{"compound": "Na2Si2S5", "space_group": "Cmcm", "method": "HSE", "calculated direct band gap [eV]": 4.59, "calculated SOC-corrected band gap [eV]": 4.55}
{"compound": "Ca2Ti6O11N2", "space_group": "Cm", "method": "HSE", "calculated direct band gap [eV]": 3.90, "calculated SOC-corrected band gap [eV]": 3.59}
{"compound": "RbTl2LaCl6", "space_group": "R3", "method": "HSE", "calculated direct band gap [eV]": 5.45, "calculated SOC-corrected band gap [eV]": 4.90, "calculated E_g^dir (with SOC) [eV]": 5.04}
{"compound": "Al5C3N", "space_group": "P63/mmc", "method": "HSE", "calculated direct band gap [eV]": 3.08, "calculated SOC-corrected band gap [eV]": 2.31, "measured": "Al5C3N (alloy, P63/mmc): band gap 2.2 eV"}
{"compound": "C35H30BrFN4O4", "space_group": "P1", "method": "HSE", "calculated direct band gap [eV]": 3.25, "calculated SOC-corrected band gap [eV]": 3.25}
{"compound": "Tc2Br3F3", "space_group": "P2/c", "method": "HSE", "calculated direct band gap [eV]": 2.54}
{"compound": "K2CrPu3O12", "space_group": "C2/m", "method": "HSE", "calculated direct band gap [eV]": 1.95}
{"compound": "LaCuSeS", "space_group": "P21/c", "method": "HSE", "calculated direct band gap [eV]": 1.64, "calculated SOC-corrected band gap [eV]": 1.61}
{"compound": "Fr3Al2H9", "space_group": "P63/mmc", "method": "HSE", "calculated direct band gap [eV]": 4.12, "calculated SOC-corrected band gap [eV]": 4.05, "calculated E_g^dir (with SOC) [eV]": 4.07}
{"compound": "cadmium iodide (CdI2)", "space_group": "R-3m", "method": "HSE", "calculated direct band gap [eV]": 3.42, "calculated SOC-corrected band gap [eV]": 2.91, "calculated E_g^dir (with SOC) [eV]": 3.16, "measured": "CdI2 (P63mc): smallest direct gap 3.8 eV (at an unstated temperature, by optical reflectivity, on a single crystal); CdI2 (phase not stated): band gap 3.48 eV"}
{"compound": "CaYInCl6", "space_group": "P-31c", "method": "HSE", "calculated direct band gap [eV]": 4.63, "calculated SOC-corrected band gap [eV]": 4.41}
{"compound": "MnGa2MoO6", "space_group": "C2/c", "method": "HSE", "calculated direct band gap [eV]": 1.96}
{"compound": "PbVF5", "space_group": "I4/m", "method": "HSE", "calculated direct band gap [eV]": 2.87, "calculated SOC-corrected band gap [eV]": 2.83}
{"compound": "Sr4SiAs4", "space_group": "P-43n", "method": "r2SCAN+rVV10", "calculated direct band gap [eV]": 1.41}
{"compound": "Rb3ScNp2Te6", "space_group": "C2/m", "method": "HSE", "calculated direct band gap [eV]": 1.83}
{"compound": "Sr3Al2N4", "space_group": "C2/c", "method": "HSE", "calculated direct band gap [eV]": 3.21, "calculated SOC-corrected band gap [eV]": 3.18}